Ga2TeSe [P-3m1], sheet, 3 layers | PBE0@PBE (remark: doubtful) | valence band maximum below the vacuum level: 5.42 eV
CsIO3 [#160], point defect N_O, substitution level 1/27 | r2SCAN+D4 | total spin moment per cell: 1 Bohr magnetons | largest single-site spin moment (m_max): 0.631 Bohr magnetons
Co4HfSi4Zr [#123] | PBEsol | formation enthalpy: -0.87 eV/atom
Ni3Pt2 [#12], (100) face, slab thickness = 11.2 Å | PBE | average nearest-neighbour interatomic distance: 2.565 Å | slab thickness between the outermost nuclei: 10.22 Å | shortest interatomic distance d_min: 2.536 Å
AgCu [#166], (11-20) face, slab thickness = 9.6 Å | r2SCAN | computed band gap: 0.00 eV
Ge5S3Se5Sn3 [#6] | r2SCAN | computed Eg (direct): 0.883 eV
PdPtSi [#189] | PBEsol | elastic stiffness c33: 239.7 GPa | elastic stiffness c44: 103.1 GPa
AlGa3Se2Te2, sheet | r2SCAN (remark: doubtful) | valence band maximum below the vacuum level: 5.38 eV
B2La3N3Ni2 [#139], (100) face, slab thickness = 5.6 Å | PBEsol | DOS near EF (about ±0.2 eV): 0.506 states/eV per atom
AsGe [#107], (100) face, slab thickness = 9.3 Å | PET-MAD-S 1.6 (machine-learned potential) | surface energy γ: 0.56 J/m2
ordered ZnS0.5Se0.5 [#156], (11-20) face, slab thickness = 7.8 Å | LDA | surface energy γ: 0.56 J/m2
ε-FeSi-type NiSi, (001) face, slab thickness = 11.2 Å | PBEsol | WF: 4.78 eV [measured: NiSi (Pnma): work function = 4.84 eV (approximate value)]
NSc [#225], neutral point defect V_N, periodic cell with 32 atoms | LDA | DOS near EF (about ±0.4 eV): 0.157 states/eV per atom
Hf3S5Se3Zr [#8], neutral point defect V_Se (site 1 of 3), periodic cell with 24 atoms | HSE06+D3(BJ) (remark: doubtful: the moment doesn't fit the electron count, so bands are partly filled on this k-mesh) | computed widest band gap in the vicinity of the Fermi level: 0.222 eV | computed occupied-unoccupied gap: 0.000 eV | total spin moment per cell: 1 Bohr magnetons | largest single-site spin moment (m_max): 0.098 Bohr magnetons
BiSb3SeTe5 [#8], (010) face, slab thickness = 4.3 Å | PBE | average nearest-neighbour interatomic distance: 2.758 Å | slab thickness between the outermost nuclei: 5.051 Å | shortest interatomic distance d_min: 2.585 Å
Cu3Au-type Ir3V, (111) face, slab thickness = 6.6 Å | rev-vdW-DF2 | computed band gap: 0.00 eV
NOScV [#160], (11-20) face, slab thickness = 6.0 Å | PBEsol (remark: doubtful) | DOS near EF (about ±0.2 eV): 0.696 states/eV per atom
Li2TaNbO6 [Amm2] | PBE (remark: doubtful: it includes the strain energy of another functional's geometry) | formation enthalpy: -2.54 eV/atom
InO3Sc [#161] | PBE (remark: doubtful: it includes the strain energy of another functional's geometry) | formation enthalpy: -2.51 eV/atom
BiSb3Te6 [#6] | HSE06+D3(BJ) | computed Eg (direct): 0.250 eV [measured: BiSb3Te6 (alloy, R-3m): band gap = 0.17 eV (FTIR absorption edge)]
AlInO6Sc2 [#146] | MACE-MPA-0+D3(BJ) (machine-learned potential) | cell volume per atom: 11.2 A^3/atom
ordered PtGe0.5Si0.5 [#11], (010) face, slab thickness = 3.7 Å | PBE | DOS near EF (about ±0.2 eV): 0.562 states/eV per atom
alpha-cristobalite O2Si [#96], (100) face, slab thickness = 7.6 Å | HSE06@PBE | computed band gap: 7.57 eV [measured: bulk O2Si (phase not stated): band gap = 9.0 eV (300 K)]
ordered Ge2.5Si0.5N4 [#82], neutral point defect V_Ge (site 1 of 2), periodic cell with 28 atoms | LDA | total spin moment per cell: 4 Bohr magnetons | largest single-site spin moment (m_max): 0.743 Bohr magnetons
K2O7Pb2Si2 [#147], (10-10) face, slab thickness = 14.9 Å | PBE | average nearest-neighbour interatomic distance: 1.907 Å | slab thickness between the outermost nuclei: 13.68 Å | shortest interatomic distance d_min: 1.648 Å
InNb6Sn [#200], point defect Sb_Sn, substitution level 1/4 | PBEsol (remark: doubtful: the average over energy may be far from the value at the Fermi level itself, and can even change the other way) | DOS near EF (about ±0.4 eV): 1.163 states/eV per atom
face-centered tetragonal In, (100) face, slab thickness = 13.4 Å | PBEsol | average nearest-neighbour interatomic distance: 3.231 Å | slab thickness between the outermost nuclei: 11.59 Å | shortest interatomic distance d_min: 3.226 Å
HfSiO4 [F-43m], Ga substituting for Si, 1 in 4 | PBE | total spin moment per cell: 1 Bohr magnetons | largest single-site spin moment (m_max): 0.101 Bohr magnetons
antifluorite Na2S, neutral point defect V_Na, periodic cell with 48 atoms | PBE+D3(BJ) (remark: doubtful: the moment doesn't fit the electron count, so bands are partly filled on this k-mesh) | computed widest band gap in the vicinity of the Fermi level: 2.555 eV | computed occupied-unoccupied gap: 0.000 eV
hexagonal In2S4Zn [#186] | PBE+D3(BJ) (remark: doubtful: the gap is so narrow that the bands may be inverted) | electron effective mass: 0.11 m0
Bi3Li2NaS6 [#12] | optB88-vdW | formation enthalpy: -0.98 eV/atom
alpha-Fe, (111) face, slab thickness = 14.6 Å | revPBE | total magnetic moment per atom: 2.24 μ_B/atom